{"compound": "SnGeO4", "space_group": "Cmmm", "method": "PET-MAD-S 1.6 (machine-learned potential)", "average volume per atom [Å³/atom]": 11}
{"compound": "rock-salt LaN", "space_group": "Fm-3m", "method": "r2SCAN+rVV10", "average volume per atom [Å³/atom]": 18, "measured": "volume 18.62 Å³/atom (diffraction)"}
{"compound": "wurtzite MgTe", "space_group": "P63mc", "method": "r2SCAN+rVV10", "average volume per atom [Å³/atom]": 33, "measured": "volume 33.00 Å³/atom (diffraction)"}
{"compound": "ThPt2Si2", "space_group": "I4/mmm", "system": "(100)-plane biaxial strain: -3.6%", "method": "PET-MAD-S 1.6 (machine-learned potential)", "average volume per atom [Å³/atom]": 17}